Computed values

molybdenum triboride (space group R-3m) | r2SCAN (remark: without LO-TO splitting) | highest zone-center phonon frequency: 962 cm-1
hexagonal gallium(II) telluride (space group P63/mmc) | rVV10 (remark: without LO-TO splitting) | highest zone-center phonon frequency: 265 cm-1; vs expt.: GaTe (P63/mmc): highest zone-centre phonon = 287 cm⁻¹ (by Raman spectroscopy, on a film)
aluminum gallium vanadium oxide (AlGaV2O8) (space group C2/m) | r²SCAN+D3(BJ)-ATM | static dielectric constant: 10
Li-Mg-Zn-Bi compound Li2MgZnBi2 (space group P-4m2) | PET-OMat-S (machine-learned potential) | formation energy: -0.3 eV/atom
MgGa2S3Se (space group P1) | M06 | calculated band gap: 4.2 eV
cesium mercury bismuth fluoride (CsHgBiF6) (space group P3) | PBEsol | formation energy: -2.2 eV/atom
BePbS2 (space group C2/m) | PBEsol | formation energy: -0.5 eV/atom
V-Ru compound VRu3 (space group Pmm2) | r2SCAN | density of states within about 0.2 eV of the Fermi level: 0.921 states/eV per atom | mean Fermi velocity: 3.458 10⁵ m/s | Drude plasma energy (mean over directions): 5.518 eV | resistivity times mean free path, ρλ (mean over directions): 7.800 10⁻¹⁶ Ω m²
BaSrCoNiO6 (space group F-43m) | PBEsol | volume: 11 Å³/atom
rubidium tantalum chloride (Rb2TaCl6) (space group Fm-3m) | MACE-MPA-0 (machine-learned potential) | formation energy: -1.8 eV/atom; vs expt.: Rb2TaCl6 (phase not stated): formation enthalpy = -1669 kJ/mol (single crystal, 298 K)
Na2YCuI5Br (space group P1) | PBEsol | bulk modulus: 13 GPa
In3YSb2Se6 (space group Cm) | MACE-MPA-0 (machine-learned potential) | volume: 30 Å³/atom
W-Rh-Cu compound WRh2Cu (space group I4/mmm) | r2SCAN | formation energy: -0.2 eV/atom
La-Ti-Pt-Ga compound LaTiPt2Ga (space group I-4m2) | PBEsol | formation energy: -0.9 eV/atom
TaNbCo4Al6 (space group I4/mmm), -0.5% biaxial strain in the (100) plane | HSE06 | density of states within about 0.4 eV of the Fermi level: 0.311 states/eV per atom | energy relative to the unstrained cell: 0.733 meV/atom | mean in-plane stress, positive in tension: -1.727 GPa
cesium tin phosphide (Cs2SnP2) (space group Ibam) | PBEsol | mean electron effective mass: 0.85 m_e